## orthorhombic Hf2TaNbSi2 (space group Pma2), 1 + 1 superlattice
PET-MAD-S 1.6 (machine-learned potential) results
E_form: -0.71 eV per atom

## Pt2Cu3Au3 (space group P2/c), 2 + 2 superlattice
WC results
electronic DOS in a window of about ±0.4 eV centered on the Fermi energy: 0.396 states/eV per atom

## PbAt2, sheet
SCAN+rVV10 results
EA: 3.87 eV

## cubic Sc3ZnN (space group Pm-3m)
rSCAN results
remark: doubtful: it includes the strain energy of another functional's geometry
E_form: -1.12 eV per atom

## rhombohedral PtCu3 (space group R-3m)
WC results
remark: doubtful: it includes the strain energy of another functional's geometry
E_form: -0.05 eV per atom
experiment: PtCu3 (Pm-3m): formation enthalpy -43.19 kJ/mol (powder, direct synthesis calorimetry)

## orthorhombic SnSiO4 (space group Cmmm)
r2SCAN meta-GGA results
E_onset (α = 10 μm⁻¹): 5.175 eV
reflectivity at 589 nm: 9.921 %
real refractive index (589 nm): 1.920
optical extinction coefficient at a wavelength of 589 nm: 0.000
real refractive index (193 nm): 2.163
optical extinction coefficient at a wavelength of 193 nm: 0.308

## cubic Pt3Au (space group Pm-3m)
HSE06 hybrid DFT results
remark: doubtful
electronic DOS in a window of about ±0.4 eV centered on the Fermi energy: 0.625 states/eV per atom

## BaAg2Ge2 (space group I4/mmm)
DFT (PBEsol) results
E_form: -0.38 eV per atom

## tetragonal BaGa3Al (space group I4mm)
MACE-MPA-0 (machine-learned potential) results
shear modulus (VRH average): 28.57 GPa
isotropic Young's modulus in the Voigt–Reuss–Hill (VRH) scheme: 71.56 GPa
c11: 78.56 GPa
c12: 29.66 GPa
c13: 36.30 GPa
c33: 71.58 GPa

## FrCdAs (space group P-6m2)
DFT (PBEsol) results
c33: 37.95 GPa
c44: 10.49 GPa
maximum zone-centre phonon frequency ω_max of the modelled cell: 185.6 cm-1
isotropic Poisson ratio (VRH): 0.262
v_L (polycrystal): 2.736 km s⁻¹
transverse elastic wave velocity in the polycrystal: 1.555 km s⁻¹

## tetragonal MgZnC (space group P4/nmm), 3 + 3 superlattice
HSE06+BSE results
median optical transition energy: 3.950 eV

## orthorhombic Tl2K2SeS (space group Pmc2_1), 1 + 1 superlattice
HSE06 hybrid DFT results
theoretical electronic band gap: 1.82 eV

## monoclinic HfZrTi2Te8 (space group P2_1/m), 2 + 2 superlattice
vdW-DF2 results
remark: doubtful: it includes the strain energy of another functional's geometry
E_form: -0.70 eV per atom

## Zr2Mn2Co2SnPb (space group Pmn21), 2 + 2 superlattice
r2SCAN meta-GGA results
lattice parameter a: 4.589 Å
cell parameter along the b axis: 9.162 Å
unit cell dimension c: 6.428 Å
mean bond length at the Pb site for 8-fold coordination: 2.835 Å

## hexagonal Ba2Ag2BiSb (space group P-6m2), 1 + 1 superlattice
r2SCAN meta-GGA results
elastic Debye temperature θ_D: 201.6 K

## tetragonal Ti2RhAu3 (space group P4mm)
r2SCAN meta-GGA results
calculated density: 13.46 g/cm3
mean nearest-neighbor separation: 2.725 Å
lattice parameter a: 3.365 Å
unit cell dimension c: 8.606 Å
mean bond length at the Ti site for 10-fold coordination: 2.787 Å

## rhombohedral Sc3InS6 (space group R3)
HSE06 hybrid DFT results
volume: 21.4 Å³ per atom

## V5Cr (space group Cmmm)
r2SCAN meta-GGA results
volume: 12.9 Å³ per atom

## tetragonal TiCo2Cu (space group P4/mmm)
r2SCAN meta-GGA results
remark: doubtful
net magnetization: 0.23 Bohr magnetons per atom

## orthorhombic ZrSnO4 (space group Pmmn), 2 + 2 superlattice
HSE06 hybrid DFT results
volume: 11.3 Å³ per atom

## monoclinic Pb3SnSeSTe2 (space group Cm), 1 + 1 superlattice
r2SCAN meta-GGA results
theoretical electronic band gap: 0.82 eV

## orthorhombic MoSi (space group Pnma)
HSE06 hybrid DFT results
volume: 14.8 Å³ per atom

## NaNbO3 (space group P4mm)
HSE06 hybrid DFT results
E_onset (α = 10 μm⁻¹): 4.290 eV
reflectivity at 589 nm: 12.37 %
real refractive index (589 nm): 2.085
optical extinction coefficient at a wavelength of 589 nm: 0.000
real refractive index (193 nm): 2.543
optical extinction coefficient at a wavelength of 193 nm: 1.226

## monoclinic In2Cu5Ir5 (space group P2/c), 2 + 2 superlattice
MACE-MPA-0 (machine-learned potential) results
volume: 14.8 Å³ per atom

## HfZrGe2 (space group Pmc21), 2 + 2 superlattice
r2SCAN meta-GGA results
E_form: -0.78 eV per atom

## ZrGa2-type TiAl2
MS-PBEl results
electronic DOS in a window of about ±0.4 eV centered on the Fermi energy: 0.455 states/eV per atom

## tetragonal LiBS2 (space group I-42d)
DFT (PBEsol) results
electron band mass: 0.41 m₀

## tetragonal SrCdSb2 (space group P4/nmm)
LC-ωPBE results
volume: 28.9 Å³ per atom

## tetragonal La2FeRuAl6 (space group P4/mmm), 1 + 1 superlattice
revTPSS results
electronic DOS in a window of about ±0.4 eV centered on the Fermi energy: 0.346 states/eV per atom

## Pt4CuAuIn2 (space group P4/mmm), 1 + 1 superlattice
DFT-LDA results
remark: doubtful: it includes the strain energy of another functional's geometry
E_form: -0.33 eV per atom

## cubic VRu2Zn (space group Fm-3m)
r2SCAN meta-GGA results
calculated density: 9.939 g/cm3
mean nearest-neighbor separation: 2.585 Å
lattice parameter a: 5.970 Å
mean bond length at the Zn site for 8-fold coordination: 2.585 Å

## CsCl-type TaW
DFT (PBEsol) results
volume: 16.5 Å³ per atom